Cu3ScY2O6 (space group C2/m); HSE06 hybrid DFT; atomic volume 14.4 A^3/atom
GaInPAs (space group P222_1); DFT-LDA; atomic volume 23.4 A^3/atom
Mn4Fe2GeSi (space group P-4m2); PET-OMat-S (machine-learned potential); atomic volume 11.3 A^3/atom
L12 PbPt3; HSE06 hybrid DFT; atomic volume 16.9 A^3/atom [lab value: volume = 16.71 Å³/atom (diffraction)]
Zr6CN5 (space group P-3m1); PET-OMat-S (machine-learned potential); atomic volume 12.3 A^3/atom
SnCuIn (space group F-43m); HSE06 hybrid DFT; atomic volume 21.8 A^3/atom
γ-magnesium orthosilicate; rigid-ion Morse (force field); atomic volume 9.7 A^3/atom [lab value: volume = 9.36 Å³/atom (diffraction)]
Heusler AlRh2Hf; optB88-vdW; atomic volume 15.8 A^3/atom
IrCuK2H6 (space group P-3m1), under biaxial strain of +0.5% in the (0001) plane; r2SCAN meta-GGA; atomic volume 14.0 A^3/atom
Mo3Nb2W (space group Cmmm); mBEEF; atomic volume 16.0 A^3/atom
Si4CGe3 (space group Amm2); SevenNet-0 (machine-learned potential); atomic volume 18.7 A^3/atom
molybdenum, under biaxial strain of +1.6% in the (111) plane; DFT (PBEsol); atomic volume 15.6 A^3/atom [lab value: unstrained Mo (Im-3m): volume = 15.59 Å³/atom (diffraction)]